{"compound": "Zn2SO (010) surface", "space_group": "Cm, No. 8", "system": "5.2 Å thick layer", "method": "PBEsol", "surface energy [J/m2]": 0.64}
{"compound": "CuPt-ordered Ga2AsSb", "space_group": "R3m", "system": "(11-20) surface, 6.4 Å film", "method": "LDA", "electron affinity [eV]": 4.76}
{"compound": "beta-potassium bismuth sulfide (10-10) surface", "system": "7.2 Å thick layer", "method": "HSE06@PBE", "ionization energy [eV]": 5.10}
{"compound": "zirconium disilicide", "space_group": "Fddd, No. 70", "lab value": "ZrSi2 (Cmcm): volume = 16.79 Å³/atom (diffraction)", "method": "PET-OMAD-S (machine-learned potential)", "volume [Å³/atom]": 16.2}